DFT results

Within PET-OMat-S (machine-learned potential), Nb2NiPt [Pmm2, No. 25] ((3+3) SL) is found to have an E_f of -0.37 eV atom⁻¹.
ordered AlSb0.5As0.5 [P-6m2, No. 187] ((1+1) SL) was studied in PET-OMAD-S (machine-learned potential), where its volume per atom equals 20.5 Å^3/atom.
Ti2Al3Pt3 [R-3m] (1 + 1 superlattice) was studied in r2SCAN+SOC, where its density of states N(E) averaged over approximately EF ± 0.4 eV equals 0.566 states/eV per atom.
Within GW (G0W0@r2SCAN), a 2D form of CaMgSbI (180°-twisted bilayer, I-on-I stacking) is found to have a theoretical bandgap of 2.75 eV.
Within LDA (VWN), SrMg3Ag2 [P6/mmm, No. 191] is found to have a density of states N(E) averaged over approximately EF ± 0.4 eV of 0.526 states/eV per atom.
Within revTPSS, ScCo2Al2 [I4/mmm, No. 139] is found to have a density of states N(E) averaged over approximately EF ± 0.4 eV of 0.617 states/eV per atom.
Within r2SCAN+D3(BJ), TaNbS [P21/m] (2 + 2 superlattice) is found to have an E_f of -0.79 eV atom⁻¹.
In experiments on VAu2 (Cmcm), the volume is 15.93 Å³/atom (diffraction). Within rMS-RPBEl, VAu2 [Immm, No. 71] is found to have a volume per atom of 16.4 Å^3/atom.
A 2D form of PbZnSe2 (180°-twisted bilayer with Se in the hollow position) was studied in rev-vdW-DF2, where its a equals 4.047 angstrom, its mean nearest-neighbor separation equals 2.585 angstrom, its z_max − z_min of the atomic positions equals 12.63 angstrom and its spacing d between monolayer centers in the bilayer equals 7.713 angstrom.
Within SevenNet-0+D3(BJ) (machine-learned potential), AgGaSeS [Pmm2, No. 25] ((1+1) SL) is found to have a compression modulus of 58 GPa.
Within HSE12, a 2D form of Po2Bi2S (two monolayers in the same orientation, polonium above polonium) is found to have an IP of 5.19 eV.
AlB2-type LuB2 [P6/mmm] was studied in PBEsol, where its compression modulus equals 188 GPa.
Within BEEF-vdW, Y6HfTiO2 [P4/mmm, No. 123] ((1+1) SL) is found to have a density of states N(E) averaged over approximately EF ± 0.4 eV of 1.171 states/eV per atom.
Within vdW-DF3-opt1, LiTlBr2Cl2 [Cm, No. 8] ((1+1) SL) is found to have a volume per atom of 25.5 Å^3/atom.
Within r²SCAN, Zr2Fe3W [R-3m, No. 166] is found to have a density of states N(E) averaged over approximately EF ± 0.4 eV of 0.695 states/eV per atom, a spin polarization near EF of 18.23 % and a largest local magnetic moment (spin contribution) of 2.465 Bohr magnetons.
NbVRu4Zn2 [P4/mmm, No. 123] ((1+1) SL) was studied in PET-MAD-S 1.6 (machine-learned potential), where its compression modulus equals 198 GPa.